r²SCAN+D3(BJ) run on IrPd2Zn5 (space group I4/mmm), (100) surface plane, 7.8 Å slab finished: calculated electronic band gap = 0.00 eV
r2SCAN run on RuRh (space group P-3m1), (10-11) surface, 9.0 Å film finished: calculated electronic band gap = 0.00 eV
LDA run on In2O3 (space group C2/m), (001) surface, 19.8 Å film finished: calculated electronic band gap = 0.61 eV; vs observed: bulk In2O3 (cubic, Ia-3): band gap = 2.8 eV
HSE06 run on RbK2P (space group Fm-3m) finished: calculated electronic band gap = 1.59 eV
HSEsol run on SrNiSi2, (11-20)-oriented film, slab thickness of about 10 Å, indexed in the ordered cell, Ni atoms nearest the surface replaced with Pd finished: calculated electronic band gap = 0.00 eV
r²SCAN+rVV10 run on TaNbCo (space group Fmmm), (110) surface plane, 6.4 Å slab finished: calculated electronic band gap = 0.00 eV
PBEsol run on Pd2Hf3Si4 (space group C2/m) finished: calculated electronic band gap = 0.00 eV
HSE06 run on Rb4NiO4 (space group C2/m) finished: calculated electronic band gap = 1.55 eV
PBEsol run on PdSe2 (space group Pa-3) finished: calculated electronic band gap = 0.00 eV; vs observed: PdSe2 (layered pentagonal, Pbca): band gap = 0.49 eV (300 K, photoconductor spectral response)
sX-LDA run on RhAsS (space group P213) finished: calculated electronic band gap = 1.70 eV; vs observed: RhAsS (phase not stated): band gap = 1.2 eV
HSEsol run on Zr4IrRh2Co (space group Pm) finished: calculated electronic band gap = 0.00 eV
rMS-RPBEl run on Y2AsTe (space group C2/m) finished: calculated electronic band gap = 0.00 eV
HSEsol run on BaGa4 (space group I4/mmm) finished: calculated electronic band gap = 0.00 eV
HSE12s run on GeSiCSn (space group Pmm2), (010) surface, 9.4 Å film finished: calculated electronic band gap = 0.00 eV
LDA run on ZrMnZn2Cu2 (space group Imm2) finished: calculated electronic band gap = 0.00 eV
HSE06 run on ScIn2AlN4 (space group I-4) finished: calculated electronic band gap = 2.78 eV
HSEsol run on Ag2Cu3Al8 (space group Cmmm) finished: calculated electronic band gap = 0.00 eV
HSE06 run on YO2 (space group C2/m) finished: calculated electronic band gap = 5.66 eV
HSE06 run on Ba2SeTe (space group Pmmn), (010) surface plane, 16.9 Å slab finished: calculated electronic band gap = 2.38 eV
PBEsol run on Ir3Co2 (space group R-3m), (10-11) surface plane, 4.6 Å slab finished: calculated electronic band gap = 0.00 eV
HSE06 run on TiVAs (space group P4/nmm), (100) surface plane, 8.9 Å slab finished: calculated electronic band gap = 0.00 eV
HSE12s run on SrMgSi (space group Pnma), (100) surface plane, 7.7 Å slab finished: calculated electronic band gap = 0.34 eV
sX-LDA run on Al2Se3 (space group P3m1), sheet, 1 layer finished: calculated electronic band gap = 1.86 eV; vs observed: bulk Al2Se3 (wurtzite, P63mc): band gap = 3.1 eV (298 K)
HSEsol run on Sc2S (space group P63/mmc) finished: calculated electronic band gap = 0.00 eV
rVV10 run on WMoS3Se (space group Cm), sheet, 2 layers finished: calculated electronic band gap = 0.88 eV
r²SCAN-L run on Mg3WRh4 (space group I4/mmm) finished: calculated electronic band gap = 0.00 eV
HISS run on HfZrC (space group P3m1) finished: calculated electronic band gap = 0.00 eV
HSEsol+SOC run on MgAg2Zn (space group P4/mmm) finished: calculated electronic band gap = 0.00 eV
r2SCAN run on Rh2NiAl3 (space group P4/mmm), (110) surface, 6.3 Å film finished: calculated electronic band gap = 0.00 eV
HSE12+SOC run on RbAuC2 (space group P4/mmm), (110) surface plane, 15.8 Å slab finished: calculated electronic band gap = 2.94 eV
HSE12s run on Li4OBr2 (space group I4/mmm), (100) surface, 9.7 Å film finished: calculated electronic band gap = 5.18 eV
LDA run on CaPtZnAl2 (space group I4mm), (100) surface plane, 10.3 Å slab finished: calculated electronic band gap = 0.00 eV